DFT results

formula  symmetry  system  experiment  method  remark  result
B2Se3  No. 152  -  -  MACE-MPA-0+D3(BJ) (machine-learned potential)  -  formation energy 0.10 eV/atom
RuO2  P42/mnm  -0.5% biaxial strain in the (110) plane  -  WC  -  density of states within about 0.2 eV of the Fermi level 0.585 states/eV per atom
MgMn2O3  C2/m  -  -  PBEsol+DMFT  -  largest lasting moment of a d shell in the paramagnet 4.848 μB; largest instantaneous moment of a d shell 4.863 μB
Cu2Zr2GeSiSb2  No. 115  -  -  HSE06  without LO-TO splitting  highest zone-center phonon 301 cm-1
ScSeTe  P-1  -  -  LDA  -  formation energy -1.19 eV/atom
TiCaSrO4  No. 63  -  -  PBEsol  without LO-TO splitting  highest zone-center phonon 845 cm-1
C4H3BrN2  No. 14  P = 2 GPa  -  PET-OMat-S+D3(BJ) (machine-learned potential)  without LO-TO splitting  highest zone-center phonon 3143 cm-1
Bi2Sr2O2Se3  No. 12  biaxial ε∥ = -1.5%, (001) plane  -  MACE-MPA-0 (machine-learned potential)  -  energy relative to the unstrained cell 3.333 meV/atom; mean in-plane stress, positive in tension -1.425 GPa
SrB2O4  No. 66  -  SrB2O4 (Pbcn): refractive index = 1.65 (powder, at 589 nm, middle principal value, grain immersion)  HSE06+BSE  -  binding energy of the lowest direct exciton 0.902 eV; reflectance at 589 nm 7.104 %; refractive index at 589 nm 1.727
Sn2MnO2Cl2  No. 12  parallel magnetic moments  -  LDA  -  largest spin moment on one atom 4.174 μB
RuNb7  No. 229  ε = +4.5% along [001], all other strain components zero  -  HISS  -  density of states within about 0.2 eV of the Fermi level 0.948 states/eV per atom; energy relative to the unstrained cell 30.16 meV/atom; uniaxial stress, positive in tension 12.69 GPa
C2H6Zn  No. 14  -  -  rVV10  -  lowest optical phonon at the zone centre (negative if imaginary) 23.21 cm⁻¹
TiMo4Co  C2/m  -  -  PET-OMat-S (machine-learned potential)  -  lowest optical phonon at the zone centre (negative if imaginary) 127.8 cm⁻¹
Ni2Co3  No. 123  biaxial ε∥ = +2.25%, (110) plane  unstrained Co0.6Ni0.4 (alloy, Fm-3m): saturation moment per atom = 1.33 μB  HSE06  doubtful: the run may have ended in a false, metastable or unconverged electronic or spin state  magnetic moment 1.43 μB/atom
Cu4Ge2Se3S3  No. 25  Pmm2 configuration, 56% heteroatomic pairs  -  PET-OMAD-S (machine-learned potential)  -  formation energy -0.30 eV/atom
ZrBaO3  No. 140  shear strain of +6.75% between the [100] and [001] directions  unstrained ZrBaO3 (Pm-3m): band gap = 4.97 eV (powder, 295 K, diffuse reflectance)  HSE06  -  theoretical band gap 4.54 eV
LiNb13O33  C2/m  +0.75% shear strain between [100] and [010]  -  BEEF-vdW  doubtful: the cells may differ in a second way, such as a distortion that only some of them made, so their differences needn't come from the stated change  theoretical band gap 2.05 eV
PbZr  No. 141  -  -  HSE06  -  density of states within about 0.2 eV of the Fermi level 0.523 states/eV per atom; mean Fermi velocity 4.582 10⁵ m/s
Ba2ScBiPb2O9  Cmmm  -  -  SevenNet-0+D3(BJ) (machine-learned potential)  -  formation energy -1.94 eV/atom
Ag4Cl2IBr  No. 39  -  -  PBEsol  -  volume 28.1 Å³/atom
Ga2CdZnCu2S6  No. 1  biaxial ε∥ = -2.4%, (001) plane  -  DD-RSH-CAM  -  theoretical band gap 2.25 eV
PdO2F  No. 20  (010) in-plane biaxial strain of +3%, no out-of-plane cell relaxation  -  PET-OMAD-S (machine-learned potential)  -  energy relative to the unstrained cell 9.090 meV/atom; mean in-plane stress, positive in tension 3.432 GPa
Hf5S2Se6Te2  No. 156  biaxial ε∥ = +1.2%, (0001) plane  -  r2SCAN+D3(BJ)  -  density of states within about 0.4 eV of the Fermi level 0.163 states/eV per atom; energy relative to the unstrained cell 2.917 meV/atom; mean in-plane stress, positive in tension 1.568 GPa
FeWV6  No. 38  biaxial ε∥ = -0.5%, (001) plane  -  r²SCAN  -  longest distance from V to its first shell of neighbours 3.018 Å; strain normal to the (001) plane 0.632 %